Calculated properties

Crystal  Space group  Case  Method  Remark  Result  experimental value
dioptase (CuSiO3·H2O)  -  -  DFT (PBE)  -  a 14.767 Å; c-axis lattice parameter 7.849 Å  a = 14.61, c = 7.8 Å (dioptase (phenacite type))
divanadium carbide (V2C)  Pbcn  -  vdW-DF-cx  -  a 4.508 Å; lattice constant b 5.698 Å; c-axis lattice parameter 4.991 Å  a = 4.567, b = 5.744, c = 5.026 Å (diffraction, on the paper's own axes)
KInSe2  C2/c  -  r2SCAN+D4  -  a 11.491 Å; lattice constant b 11.484 Å; c-axis lattice parameter 15.635 Å; lattice angle β 100.81 degrees  -
alpha-SrSiO3  C2/c  -  r2SCANh  -  a 12.324 Å; lattice constant b 7.141 Å; c-axis lattice parameter 10.873 Å; lattice angle β 111.60 degrees  a = 12.305, b = 7.129, c = 10.861 Å (single crystal, single-crystal diffraction, on the paper's own axes)
Th3Si2  P4/mbm  -  BEEF-vdW  -  a 7.855 Å; c-axis lattice parameter 4.163 Å  a = 7.84, c = 4.152 Å (x-ray diffraction)
Bi2CdS4  C2/m  -  BEEF-vdW  -  a 13.405 Å; lattice constant b 4.056 Å; c-axis lattice parameter 15.110 Å; lattice angle β 116.06 degrees  a = 13.12, b = 3.986, c = 14.623 Å (single crystal, 296.2 K, single-crystal X-ray diffraction, on the paper's own axes)
NaYbS2  R-3m  -  optB88-vdW  -  a 3.944 Å; c-axis lattice parameter 19.672 Å  a = 3.91, c = 20 Å (diffraction)
MgS  F-43m  -  MS2  -  a 5.646 Å  a = 5.62 Å (zincblende)
kesterite Cu2ZnGeS4  I-4  -  r2SCANh  -  a 5.312 Å; c-axis lattice parameter 10.509 Å  a = 5.342, c = 10.51 Å (X-ray diffraction)
ytterbium(II) chloride (YbCl2)  Pbca  -  revPBE+D3  -  a 6.617 Å; lattice constant b 12.842 Å; c-axis lattice parameter 6.919 Å  a = 6.7, b = 13.18, c = 6.96 Å (diffraction, on the paper's own axes)
Hg3AsS4Cl  P63mc  -  r2SCAN+rVV10  -  a 7.485 Å; c-axis lattice parameter 8.941 Å  a = 7.451, c = 9.003 Å (hexagonal)
KZn4(BO3)3  P2/c  -  optB88-vdW  -  a 6.900 Å; lattice constant b 5.028 Å; c-axis lattice parameter 12.491 Å; lattice angle β 92.22 degrees  -
A15 V3Ge  Pm-3n  -  SCAN  -  a 4.718 Å  a = 4.76 Å (beta-W type (A15))
LaCoGe3  I4mm  -  LAK  -  a 4.397 Å; c-axis lattice parameter 9.990 Å  a = 4.351, c = 9.872 Å (tetragonal BaNiSn3 type, 300 K, powder X-ray diffraction)
ZnMn2O4  I41/amd  -  rVV10  -  a 5.761 Å; c-axis lattice parameter 9.403 Å  a = 5.72, c = 9.24 Å (hetaerolite)
rock-salt thulium monotelluride  Fm-3m  4f electrons not frozen in the core  r2SCANh  -  a 6.328 Å  a = 6.346 Å
Cu4O3  I41/amd  -  HSEsol  -  a 5.761 Å; c-axis lattice parameter 9.780 Å  a = 5.837, c = 9.932 Å
L12 ScAl3  Pm-3m  -  DFT (PBEsol)  -  a 4.073 Å  a = 4.103 Å (L12 ordered cubic, 300 K)
ErPO4  I41/amd  -  rVV10  -  a 6.892 Å; c-axis lattice parameter 6.067 Å  a = 6.863, c = 6.007 Å (zircon)
α-sodium tetraborate  P-1  -  RPBE  -  a 6.711 Å; lattice constant b 8.920 Å; c-axis lattice parameter 10.870 Å; angle between the b and c axes 93.72 degrees; lattice angle β 94.05 degrees; γ 91.20 degrees  -
sodium bromate (NaBrO3)  P213  -  r2SCAN+D3  -  a 6.621 Å  a = 6.711 Å (gamma-irradiated to 22.49 Mrad, X-ray symmetric focusing camera)
niobium pentafluoride (NbF5)  C2/m  -  MS2  -  a 9.857 Å; lattice constant b 14.694 Å; c-axis lattice parameter 5.277 Å; lattice angle β 95.72 degrees  a = 9.486, b = 14.297, c = 4.989 Å (single crystal, 100 K, single-crystal XRD, on the paper's own axes)
NaB15  Imma  -  r2SCANh  -  a 5.831 Å; lattice constant b 10.249 Å; c-axis lattice parameter 8.413 Å  a = 5.847, b = 10.298, c = 8.415 Å (diffraction, on the paper's own axes)
spessartine (Mn3Al2Si3O12)  -  -  PBE+D3  D3 may have made this false  a 11.638 Å  a = 11.63 Å (body-centred cubic)
Rb3Ta2AsS11  Cc  -  optB86b-vdW  -  a 14.481 Å; lattice constant b 12.782 Å; c-axis lattice parameter 9.577 Å; lattice angle β 99.20 degrees  -
B20 osmium monosilicide  -  -  SCAN  -  a 4.721 Å  a = 4.729 Å (cubic FeSi type, 300 K)
RbSc(SeO3)2  P63mc  -  optB88-vdW  -  a 5.670 Å; c-axis lattice parameter 11.845 Å  a = 5.593, c = 12.233 Å (298 K, diffraction)
delta-titanium hydride  Fm-3m  -  optB88-vdW  -  a 4.419 Å  a = 4.46 Å (face-centered cubic, hydrogen-rich phase, composition presumed TiH2)
antimony pentoxide (Sb2O5)  C2/c  -  r2SCAN meta-GGA  -  a 12.688 Å; lattice constant b 4.798 Å; c-axis lattice parameter 5.440 Å; lattice angle β 103.75 degrees  a = 12.65, b = 4.78, c = 5.42 Å (powder, X-ray diffraction, on the paper's own axes)
lacunar spinel GaNb4S8  -  -  DFT (PBE)  -  a 10.072 Å  a = 9.987 Å (50 K, diffraction)
EuMg2Sb2  P-3m1  -  RPBE  -  a 4.778 Å; c-axis lattice parameter 7.800 Å  a = 4.695, c = 7.724 Å (X-ray diffraction)
orthorhombic antimony selenide  -  -  MS2  -  a 12.121 Å; lattice constant b 3.985 Å; c-axis lattice parameter 11.565 Å  a = 11.775, b = 3.975, c = 11.626 Å (orthorhombic, 300 K, Pnma setting, powder XRD, on the paper's own axes)